| Compound | Space group | Functional | Remark | Formation energy from the elements [eV/atom] | observed |
|---|---|---|---|---|---|
| NbBiO4 | Cm, no. 8 | DFT (PBEsol) | - | -2.10 | - |
| Al2In2PSb3 | P3m1, no. 156 | r2SCAN meta-GGA | - | -0.27 | - |
| Ti3W5 | Pm, no. 6 | PBEsol+SOC | doubtful: it includes the strain energy of another functional's geometry | 0.07 | - |
| Ti3Ru5 | P-6m2 | PET-OMAD-S (machine-learned potential) | - | -0.13 | - |
| Ba4SiGe | R-3m, no. 166 | LAK | doubtful: it includes the strain energy of another functional's geometry | -0.42 | - |
| LaIrCu | Imma | r2SCAN meta-GGA | - | -0.50 | - |
| AgCuBa2Ge6 | Amm2, no. 38 | OFR2 | - | -0.38 | - |
| In4SbBi3 | P-43m, no. 215 | r2SCAN meta-GGA | - | -0.12 | - |
| MoGeAs | P4/nmm, no. 129 | DFT-LDA | doubtful: it includes the strain energy of another functional's geometry | -0.11 | - |
| Sc6Y2N | Fm-3m, no. 225 | SevenNet-0 (machine-learned potential) | - | -0.38 | - |
| Sn2SrCs2Se4 | C2/m, no. 12 | DFT-LDA | doubtful: it includes the strain energy of another functional's geometry | -1.09 | - |
| MgCdZnS3 | R3m | DFT-LDA | - | -0.99 | - |
| La4Zn4AsP3 | Imm2 | DFT-LDA | doubtful: it includes the strain energy of another functional's geometry | -0.91 | - |
| In3Zn3Co3ZrHf2 | Imm2, no. 44 | r2SCAN meta-GGA | - | -0.14 | - |
| Zr4B2SnGe | P-6m2, no. 187 | SCAN | - | -0.68 | - |
| In3RuFe2 | P4/mmm, no. 123 | DFT-LDA | doubtful: it includes the strain energy of another functional's geometry | 0.20 | - |
| GaAgMg2Te4 | I-42m, no. 121 | DFT (PBEsol) | - | -0.51 | - |
| AuCu | Pm-3m | PBEsol+SOC | - | -0.06 | AuCu (P4/mmm): formation enthalpy -18 kJ/mol, or -0.091 eV/atom |
| AlIn4PSb4 | R3m, no. 160 | rMS-RPBEl | doubtful: it includes the strain energy of another functional's geometry | -0.09 | - |
| SrAl2Si2O8 | P-3 | r2SCAN meta-GGA | - | -3.26 | - |
| SrHfP2O8 | P-3 | SevenNet-l3i5 (machine-learned potential) | - | -2.86 | - |
| Fe4RuHf | F-43m, no. 216 | TM | - | -0.14 | - |
| CGe2Si5 | I-42m, no. 121 | HSE06 hybrid DFT | - | 0.13 | - |
| H2Cl3 | Fdd2, no. 43 | rVV10 | - | -0.05 | - |
| Li5H4F | R-3m, no. 166 | DFT (PBEsol) | - | -0.94 | - |
| GaIr | Pnma, no. 62 | r2SCAN meta-GGA | - | -0.35 | GaIr (Pm-3m): formation enthalpy -86.6 kJ/mol (298 K, direct synthesis calorimetry) |
| CoHf5 | P4/mmm, no. 123 | r2SCAN+rVV10 | - | -0.04 | - |
| ZnRu2P | P4/mmm, no. 123 | vdW-DF2 | - | -0.04 | - |
| GaLa2Si | Pmc21, no. 26 | DFT (PBEsol) | - | -0.69 | - |
| V3ZnCu | I4mm | DFT (PBEsol) | - | 0.00 | - |
| Na3HF2 | Immm, no. 71 | r2SCAN+D3(BJ)-ATM | - | -2.09 | - |
| Al4Zn3Sr2Si | P-4m2, no. 115 | MACE-MPA-0 (machine-learned potential) | - | -0.25 | - |